DFT results

At the vdW-DF-cx level, SnO2 in P6_222 shows a V/N of 22.6 Å³ per atom. In the lab, SnO2 (P42/mnm) shows a volume of 11.92 Å³/atom (diffraction).
At the PET-OMat-S (machine-learned potential) level, TiSiC2 in P3m1 shows a V/N of 11.9 Å³ per atom.
According to SevenNet-0 (machine-learned potential), B2 YCu has a V/N of 21.0 Å³ per atom.
According to MACE-MPA-0 (machine-learned potential), ScAl3O6 in Cm has a V/N of 9.9 Å³ per atom.
According to PBE+D3, Sb2S3 in C2/m has a V/N of 25.3 Å³ per atom. Measurements on Sb2S3 (Pnma) find a volume of 24.36 Å³/atom (diffraction).
According to DFT-PBE, WC-type VN in P-6m2 has a V/N of 8.6 Å³ per atom. Experiment gives VN (Fm-3m) a volume of 8.77 Å³/atom (diffraction).
At the DFT-PBE level, NbP in I4_1md ((001) biaxial strain, ε = +1.6%) shows a V/N of 16.3 Å³ per atom.
At the PET-OMat-S (machine-learned potential) level, L10 TiGa in P4/mmm shows a V/N of 15.8 Å³ per atom.
At the PBE+D3(BJ) level, Te-I shows a V/N of 32.0 Å³ per atom. As measured, it has a volume of 34.00 Å³/atom (diffraction).
At the GFN1-xTB (tight binding) level, ordered AlP0.5As0.5 in R3m ((0001) biaxial strain, ε = -3%) shows a V/N of 20.6 Å³ per atom.
According to DFT-PBEsol, Cd5SeTe4 in R3m has a V/N of 33.0 Å³ per atom.
According to DFT-PBE, CdIn2Se2Te2 in Ama2 has a V/N of 34.0 Å³ per atom.
At the DFT-r2SCAN level, cristobalite-type BAsO4 in I-4 shows a V/N of 11.4 Å³ per atom. When it is measured, the volume is 11.26 Å³/atom (diffraction).
According to PBE+D4, Ga4Al3PAs6 in R3m (at 1.5 GPa) has a V/N of 22.1 Å³ per atom.
At the DFT (LDA) level, Ta3N5 in Imm2 ((001) biaxial strain, ε = +3%) shows a V/N of 11.7 Å³ per atom. In experiments on unstrained Ta3N5 (Cmcm), the volume is 12.73 Å³/atom (diffraction).
According to DFT-PBE, SnPbGe2Si16 in Pm (+4.5% biaxial strain in the (001) plane) has a V/N of 23.9 Å³ per atom.